Q: What does DFT (r2SCAN) give for CrSbF<sub>6</sub> in R-3, #148 (lattice parameters set to MoSbF<sub>6</sub> values)?
A: The theoretical band gap is 2.6 eV.

Task: estimate the DFT-PBEsol result for Zn<sub>2</sub>Mg<sub>4</sub>Ba<sub>3</sub>Sb<sub>6</sub> in P31m, #157 (-2.4% [11-20] uniaxial strain, lateral dimensions fixed).
Answer: hole mass (harmonic mean over directions) 0.188 m_e, energy relative to the unstrained cell 4.449 meV/atom and uniaxial stress, positive in tension -1.954 GPa

Task: estimate the DFT-PBEsol result for Zn<sub>4</sub>CoPtScLa in Amm2, #38.
Answer: energy of formation -0.4 eV per atom

Task: estimate the PET-OMat-S (machine-learned potential) result for ZnSnCl6 in R-3 (-1.5% biaxial strain in the (0001) plane).
Answer: volume 24 Å³ per atom

Task: estimate the hybrid DFT (HSE06) result for NaC<sub>9</sub>H<sub>7</sub>O<sub>7</sub> in P-1, #2.
Answer: theoretical band gap 4.3 eV

Q: What does DFT-PBEsol give for Al<sub>3</sub>Ru<sub>3</sub>TaTi in Pmm2, #25?
A: The energy of formation is -0.4 eV per atom.

Q: What does DD-r2SCANH give for cadmium metastannate in R-3c, #167 ((0001) in-plane biaxial strain of -2%)?
A: The theoretical band gap is 3.4 eV.
As measured, unstrained CdSnO3 (Pnma) has an optical gap of 3.0 eV (at an unstated temperature).

Task: estimate the HSE12s result for Ru<sub>2</sub>BaAsP in I4mm, #107.
Answer: theoretical band gap 0.0 eV

Q: What does HSE06@PBE give for an ultrathin sheet of ordered In<sub>0.75</sub>Ga<sub>0.25</sub>Te (-0.75% uniaxial strain along the shortest lattice vector)?
A: The electron affinity is 3.7 eV.

Task: estimate the DFT (LDA) result for InBi in Fm-3m.
Answer: volume 29 Å³ per atom
In the lab, InBi (P4/nmm) shows a volume of 29.88 Å³/atom (diffraction).

Task: estimate the DFT (r2SCAN) result for W<sub>8</sub>Ni in I4/mmm, #139 (lattice parameters set to TiW<sub>8</sub> values).
Answer: density of states within about 0.2 eV of the Fermi level 0.706 states/eV per atom

Q: What does DFT (r2SCAN) give for Bi<sub>2</sub>TiZr<sub>3</sub>La<sub>4</sub>Sb<sub>2</sub> in C2, #5?
A: The volume is 29 Å³ per atom.

Q: What does DFT-PBEsol give for AlIn<sub>2</sub>N<sub>2</sub>As in P3m1, #156 ((0001) in-plane biaxial strain of -1%)?
A: The mean in-plane stress, positive in tension is -1.847 GPa.

Task: estimate the MACE-MPA-0 (machine-learned potential) result for PtFeBaP<sub>2</sub> in F222, #22.
Answer: energy of formation -0.8 eV per atom

Q: What does r2SCAN+D3(BJ) give for Mo<sub>2</sub>TiSe<sub>6</sub> in P3m1, #156 (sheared by +3.6% between the [1-100] and [11-20] axes)?
A: The mean distance to the nearest neighbour is 2.524 Å, the shortest distance from Se to its first shell of neighbours is 2.521 Å and the longest distance from Se to its first shell of neighbours is 2.554 Å.

Q: What does rSCAN give for A15 trivanadium silicide (sheared by +1.5% between the [110] and [001] axes)?
A: The density of states within about 0.2 eV of the Fermi level is 1.446 states/eV per atom.

Q: What does RS-DDH give for RhPbNaH<sub>6</sub> in F-43m, #216?
A: The theoretical smallest direct gap is 3.023 eV.

Q: What does EAM (force field) give for PdPtFe<sub>6</sub> in C2/m, #12 (ordered C2/m structure)?
A: The volume is 12 Å³ per atom.

Task: estimate the r2SCANh result for antimony telluride in R-3c, #167 (uniaxial strain ∥ [1-100]: +1%).
Answer: volume 37 Å³ per atom
In experiments on unstrained Sb2Te3 (R-3m), the volume is 31.97 Å³/atom (302 K, diffraction).

Q: What does DFT (r2SCAN) give for Cu<sub>3</sub>Pd<sub>2</sub>Ni<sub>2</sub>Ti in P4mm, #99 (remark: doubtful: it includes the strain energy of another functional's geometry)?
A: The energy of formation is -0.3 eV per atom.

Task: estimate the r2SCAN+rVV10 result for PbGe<sub>2</sub>SSe<sub>2</sub> in Imm2, #44.
Answer: theoretical band gap 0.5 eV

Task: estimate the hybrid DFT (HSE06) result for ZnRu<sub>2</sub>Nb in Fm-3m, #225.
Answer: energy of formation -0.4 eV per atom

Q: What does hybrid DFT (HSE06) give for Sc4NbP5 in Immm (remark: doubtful: it includes the strain energy of another functional's geometry)?
A: The energy of formation is -1.5 eV per atom.

Q: What does DFT (r2SCAN) give for Cr<sub>3</sub>N<sub>2</sub> in R-3c, #167?
A: The bulk modulus is 327 GPa.